[a fit to the RPA's screening (on r²SCAN's bands)] orthorhombic sodium magnesium fluoride (NaMgF3) in Pnma, No. 62: range-separation parameter μ = 1.48 Å⁻¹
[r2SCAN] rhombohedral TiCrO3 in R3c, No. 161: calculated density = 4.92 g/cm3, cohesive energy per atom = 6.12 eV/atom, density of states at the Fermi level = 0.105 per eV per atom
[r²SCAN, for the best-conducting or the mean polarisation] cubic Al8Ga8Cu7Co in F-43m, No. 216 (remark: above a zero of ε1 at 2.33 eV that is too damped to count): lowest plasmon energy ħω_p (highest-conductivity or averaged polarization) = 15.08 eV
[r2SCAN] monoclinic InCs3Sb2 in C2/m, No. 12: net magnetization = 0.00 μB per atom
[r²SCAN+U] MnCrVO6 in P42nm: computed smallest direct gap = 0.64 eV
[HSE06] trigonal Pa2MgO6 in P-3m1, No. 164: formation energy per atom = -3.50 eV/atom
[HSE06] monoclinic Bi2Ge4Te5Se2 in Cm, No. 8: computed band gap = 0.88 eV
[r²SCAN+U] triclinic CuCs3O3 in P-1, No. 2: shear modulus G = 12 GPa, elastic modulus = 31 GPa
[r2SCAN] tetragonal Co5Si2B in I4/mcm, No. 140: net magnetization = 0.65 μB per atom
[r2SCAN] SrTaN2 in R-3m: atomic volume = 13.2 Å3/atom
[r²SCAN+rVV10] orthorhombic Al5Mn13Cu6Te24 in C222, No. 21: r2SCAN full-QHA average linear CTE at 300 K = 5.3 ppm/°C, dispersion-corrected r²SCAN fraction of the positive part of CTE(300 K) compensated by modes with γ_i < 0 = 49 %
[r2SCAN] tetragonal Be2Cu in I4/mmm, No. 139: formation energy per atom = -0.08 eV/atom
[HSE06] tetragonal ULi4O5 in I4/m, No. 87: computed band gap = 4.04 eV
[r2SCAN] rhombohedral ZrMgY2LiN4 in R3m, No. 160: calculated density = 5.28 g/cm3, energy relative to competing phases = 59 meV per atom, cohesive energy per atom = 5.58 eV/atom, density of states at the Fermi level = 0.12 per eV per atom
[r2SCAN] V2Mn5Co2Ga3 in I4mm, (100) surface: E_surf = 1.82 J/m2
[a model fitted to full electron-phonon transport (PBEsol, on bands fitted to HSE06's, with spin-orbit coupling)] LiNbIrGa in F-43m, carriers: electrons: maximum n-type power factor (direction-averaged, from a model fitted to full matrix elements) = 43 μW/(cm K²)
[r2SCAN] AlB2-type zirconium diboride (11-20) in P6/mmm, No. 191: work function Φ = 4.02 eV; vs experiment: ZrB2 (P6/mmm): work function = 3.74 eV (298 K)
[r2SCAN] monoclinic ordered Mg0.5Zn0.5SiN2 in P2_1, No. 4: atomic volume = 10.4 Å3/atom
[r²SCAN+D4] Hf4Ta2C5 in R-3m: calculated density = 13.40 g/cm3, energy relative to competing phases = 6 meV per atom, density of states at the Fermi level = 0.19 per eV per atom
[r2SCAN] hexagonal Na3BSe3 (10-11) in P6_3/m, No. 176: E_surf = 0.25 J/m2
[r2SCAN] damiaoite (In2Pt): atomic volume = 21.9 Å3/atom; vs experiment: volume = 21.37 Å³/atom (diffraction)
[r2SCAN] Y2MnCo3 in R-3m, (01-12) surface: E_surf = 1.50 J/m2
[r2SCAN] monoclinic La2Si2P5H (102) in P2_1, No. 4: E_surf = 0.64 J/m2
[HSE06] CaO in Cmmm: computed band gap = 4.13 eV; vs experiment: CaO (Fm-3m): band gap = 7.0 eV